First-principles data

SevenNet-l3i5+D3(BJ) (machine-learned potential) predicts that Ag5PO4F2 (No. 38) (uniaxially strained by -3% along [100]) has a mean atomic volume of 14 Å³ per atom. EAM (force field) gives Fe2Co5Ni5 (No. 12) ((010) in-plane biaxial strain of -1%) a strain energy per atom of 1.126 meV/atom and a mean biaxial stress (tension positive) of -1.724 GPa. DFT (r2SCAN) predicts that HfMn2As2 (No. 139) ((110) in-plane biaxial strain of +1%, no out-of-plane cell relaxation) has a mean density of states in a window of roughly ±0.2 eV centred on EF of 0.769 states/eV per atom, a strain energy per atom of 3.669 meV/atom and a mean biaxial stress (tension positive) of 3.801 GPa. DFT (r2SCAN) predicts that CdPtF6 (No. 163) has an effective mass of electrons of 1.62 m0. hybrid DFT (HSE06) gives Cd3Mg3S2Se4 (No. 156) (uniaxially strained by -2% along [11-20]) a unit cell dimension a of 4.230 Å, a c of 20.62 Å, a density ρ of 4.168 g cm⁻³, an avg. NN distance rNN of 2.543 Å, a smallest first-neighbour distance of magnesium of 2.441 Å and a longest Mg bond length in the first coordination shell of 2.580 Å. HSE06+D3 gives C6H12As2O8 (P-1) a density ρ of 1.926 g cm⁻³, an avg. NN distance rNN of 1.158 Å, a unit cell dimension a of 6.014 Å, a unit cell dimension b of 6.468 Å, a c of 9.389 Å and an average distance from the As site to its first coordination shell of 1.513 Å. DFT (r2SCAN) predicts that Rh5PtNi4 (No. 156) (uniaxially strained by -1.2% along [0001]) (remark: doubtful) has a strain energy per atom of 2.024 meV/atom and an applied uniaxial stress (σ > 0 for tension) of -3.767 GPa. DFT (r2SCAN) gives BaSrMgGa2Bi4 (No. 8) (remark: doubtful) a mean density of states in a window of roughly ±0.2 eV centred on EF of 0.200 states/eV per atom. HSE06@PBE predicts that MgZn3Se4 (No. 156) (same cell size and shape as MgZn3S4) has a calculated smallest valence-to-conduction band gap at the same k-point of 3.244 eV. When C4H3N3 (Pc) at ambient pressure is measured, the volume is 10.74 Å³/atom (158 K, diffraction). r2SCAN+D3(BJ) predicts that C4H3N3 (No. 7) (at 6 gigapascals) has a mean atomic volume of 8 Å³ per atom. In experiments on UPb (I41/amd), the volume is 27.57 Å³/atom (diffraction). DFT (r2SCAN) predicts that UPb (No. 141) has a mean atomic volume of 27 Å³ per atom. MACE-MPA-0 (machine-learned potential) gives Pd6AuCu (No. 123) (uniaxially strained by +2.4% along [001]) a strain energy per atom of 2.104 meV/atom and an applied uniaxial stress (σ > 0 for tension) of 1.907 GPa.